Calculated properties

With MACE-MPA-0 (machine-learned potential), we obtain for the (0 0 1) face of low cristobalite (silica) (d_slab = 10.6 Å) a surface energy γ of 1.9 J m⁻². In experiments on SiO2 (phase not stated), the mean surface energy is 0.307 J/m² (silica).
With r2SCAN, we obtain for WGeSi(0 0 1) surface [#63] (d_slab = 6.9 Å) (remark: doubtful: it includes the strain energy of another functional's geometry) a surface energy γ of 2.0 J m⁻².
With PBE0@PBE, we obtain for rutile SnO2 [P42/mnm] a calculated largest energy gap near the Fermi level of 3.516 eV and a calculated energy of the lowest unoccupied state relative to the highest occupied state of 3.516 eV. When it is measured, the band gap is 3.6 eV (n-type).
Calculations on clinoenstatite-type magnesium metagermanate(0 0 1) surface (d_slab = 10.3 Å) with HSEsol yield a calculated lowest direct band-gap energy E_dir of 3.774 eV. As measured, bulk MgGeO3 (Pbca) has an optical gap of 5.68 eV (polycrystal, 295 K, diffuse reflectance).
With PBEsol, we obtain for M'-yttrium tantalate a density of 7.630 g/cm^3, an average nearest-neighbor distance ⟨dNN⟩ of 1.978 Å, a unit cell dimension a of 5.105 Å, a lattice constant b of 5.422 Å, a c of 5.287 Å and a β (conventional cell) of 96.73 deg. Experimentally, YTaO4 (P2/c) has a = 5.11, c = 5.292 Å (XRD, on the paper's own axes). Experimentally, YTaO4 (M' monoclinic, P2/c) has a density of 7.55 g/cm³ (lightly doped phosphor).
Calculations on O on the N site (next to 3 Ti and 3 Zr) in TiZrN₂ [#166] (1 out of 16) with MACE-MPA-0 (machine-learned potential) yield a ΔE_sub of -1.7 eV.
With r2SCAN, we obtain for O substituting for N (site 5 of 6) in HfZr3Ti2N6 [Amm2] (8.33% O) a unit cell dimension a of 4.483 Å, a lattice constant b of 4.479 Å, a c of 13.49 Å, an average bond length at the dopant site (6 nearest neighbors) of 2.327 Å and a relative change in volume per atom of 0.150 %.
Calculations on cadmium metasilicate [#12] with SevenNet-l3i5+D3(BJ) (machine-learned potential) yield a ΔHf of -2.1 eV per atom. Measurements on CdSiO3 (monoclinic, P21/c) find a formation enthalpy of -1189 kJ/mol (298 K).
With PBE, we obtain for a (001) film of Au4Ag (about 7 Å thick ({110} on the underlying cubic axes), with Ni for the outermost Au) an average nearest-neighbor distance ⟨dNN⟩ of 2.557 Å, an out-of-plane distance between the outermost atoms of 5.040 Å and a distance from a substituted site to the nearest host atom in the film of 2.520 Å.
With MACE-MPA-0 (machine-learned potential), we obtain for titanium monosulfide(112̄0) surface [#187] (d_slab = 9.6 Å) a surface energy γ of 1.3 J m⁻².
Calculations on Al₄ZnCu(1 0 0) surface [#97] (d_slab = 6.1 Å) with PBEsol yield an average nearest-neighbor distance ⟨dNN⟩ of 2.492 Å, a slab thickness between the outermost nuclei of 4.518 Å and a smallest interatomic separation of 2.481 Å.
Calculations on Ag₂BrCl [#123] with PBEsol yield an enthalpy of mixing ΔH_mix from the Fm3̄m end members AgBr and AgCl of 6.153 meV per atom.
With PET-MAD-S 1.6 (machine-learned potential), we obtain for ZrHfSi₂ [#11] an atomic volume of 17 Å^3/atom.
With LDA, we obtain for dicobalt boride(1 0 1) surface [#140] (d_slab = 4.8 Å) a total magnetic moment per atom of 0.6 μB/atom.
With PBE0+D4, we obtain for Ga5P2As3 [R3m] a calculated largest energy gap near the Fermi level of 2.455 eV and a calculated energy of the lowest unoccupied state relative to the highest occupied state of 2.455 eV. Measurements on GaAs0.6P0.4 (alloy, F-43m) find a band gap of 1.91 eV (300 K).
With HSEsol, we obtain for Pb₅S₃SeTe(112̄0) surface [#160] (d_slab = 6.4 Å) a calculated lowest direct band-gap energy E_dir of 1.170 eV.
With PBEsol, we obtain for P substituting for Se (site 1 of 3) in Cd4ZnSe5 [I-4m2] (20% P) a calculated largest energy gap near the Fermi level of 0.426 eV and a calculated energy of the lowest unoccupied state relative to the highest occupied state of 0.000 eV.
Calculations on a film with its surfaces parallel to the (001) planes of strontium telluride (t ≈ 13 Å, outermost Sr atoms replaced with Ca) with HSE06@PBE yield an ionization energy of 5.3 eV.
With HSE06, we obtain for Cd₂CaAs₂(112̄0) surface [#164] (d_slab = 6.6 Å) an electron affinity (EA) of 3.8 eV.
With PBE+D3(BJ), we obtain for a neutral vacancy on the N sublattice (site 2 of 2) in Hf₂N₂ClBr [#160] (24-atom simulation cell, with respect to the elemental phases) (remark: doubtful) an energy of formation of 3.7 eV.
With r²SCAN+D3(BJ), we obtain for a two-dimensional crystal of Mo₂WS₆ [#8] (2L) (remark: doubtful) an ionization energy of 5.6 eV.
With AM05, we obtain for SiGe₇ [#215] a Hill shear modulus of 49.34 GPa, a VRH-averaged elastic modulus E of 119.6 GPa, a ΔH_mix from the Fd3̄m end members Si and Ge of 9.060 meV per atom, an isotropic Poisson ratio (VRH) of 0.212, a hardness (Vickers, empirical estimate) of 7.451 GPa and a longitudinal sound speed in the polycrystalline material of 5.254 km s⁻¹.
Calculations on GaAlAg₂Te₄ [#82] with SCAN yield an effective mass of electrons of 0.09 m_e.
Calculations on rhombohedral nickel carbide(101̄0) surface (d_slab = 3.9 Å) with r2SCAN (remark: doubtful: it includes the strain energy of another functional's geometry) yield a surface energy γ of 2.5 J m⁻².
Calculations on the (001) surface of rock-salt NaF [Fm-3m] (13.9 Å film) with revPBE+D3(BJ) yield a calculated E_gap of 5.7 eV. Measurements on bulk NaF (Fm-3m) find a band gap of 11.5 eV (approximate value).
Calculations on the (010) surface of ZrNbZn2 [Amm2] (7.9 Å film) with PBE yield a workfunction of 3.5 eV.
Calculations on a two-dimensional crystal of Bi₃SbTe₆ [#6] (2L) with PBE+D3 (remark: doubtful) yield an electron affinity (EA) of 4.4 eV.
Calculations on SnSi₂C₃(1 0 0) surface [#44] (d_slab = 8.1 Å) with PBE yield a surface energy γ of 2.3 J m⁻².
With PET-OMat-S (machine-learned potential), we obtain for a two-dimensional crystal of SnGeCr₂Te₆ (remark: doubtful: the cell and its end members may not have kept one structure) a mixing energy relative to isostructural GeCrTe₃ and SnCrTe₃ sheets of 4.504 meV per atom.
With r²SCAN+rVV10, we obtain for NbNiO₄(0 1 0) surface [#13] (d_slab = 10.9 Å) an electron affinity (EA) of 7.9 eV.
Calculations on a (001) film of Au (about 12 Å thick, with In for the outermost Au) with r2SCAN yield a workfunction of 4.4 eV.
Calculations on Ti₂BSn [#194] with PBEsol yield a unit cell dimension a of 3.223 Å and a c of 13.85 Å.